Simulation summary

crystal; space group; case; functional; remark; average volume per atom [Å³ per atom]; experimental value
In2AlN3; P-3m1; -0.8% biaxial strain in the (0001) plane; SG4; -; 11; -
SrNiRuSi2; F222, orthorhombic; -; GGA-PBEsol; -; 17; -
Hf5FeS6; P-31m, trigonal; -; PET-OMat-S (machine-learned potential); not the ground state; 17; -
ordered Cd0.2Hg0.6Zn0.2Se; Imm2, orthorhombic; at 8 GPa; PET-OMAD-S (machine-learned potential); -; 24; -
ordered Mg0.25Cd0.25Hg0.5S; I-42m, tetragonal; -; PET-OMAD-S (machine-learned potential); -; 24; -
ScTi3N4; Cmmm, orthorhombic; -; rVV10; -; 10; -
VAu2; Immm, orthorhombic; -; HSE; "not the ground state; doubtful: it relaxed to a cell whose proportions differ from the given one's by over 8%"; 17; VAu2 (Cmcm): volume 15.93 Å³/atom (diffraction)
BaP3; C2/m, monoclinic; +1% isotropic strain within the (100) plane; GGA-PBEsol; -; 24; -
Mg2Pd3Sb; P-3m1, trigonal; -; GGA-PBEsol; -; 16; -
beta-PbO2; -; +1% isotropic strain within the (110) plane; GGA-PBEsol; -; 14; unstrained PbO2 (P42/mnm): volume 13.88 Å³/atom (diffraction)
InSbTe2; P4/mmm, tetragonal; -; r²SCAN; -; 31; -
SrCuTeF; P4/nmm, tetragonal; uniaxially strained by +2.4% along [100]; DFT-LDA; -; 19; -
InSiS3; P-31m, trigonal; -; DFT-LDA; -; 21; -
GaAl3SbAs3; R3m; -; GFN1-xTB (tight binding); -; 23; -
ordered WS1.5Te0.5; P3m1, trigonal; uniaxially strained by +2% along [11-20]; r2SCAN+D3(BJ); -; 20; -
ScSeCl; Pmmn; -; r2SCAN+D3(BJ); -; 25; -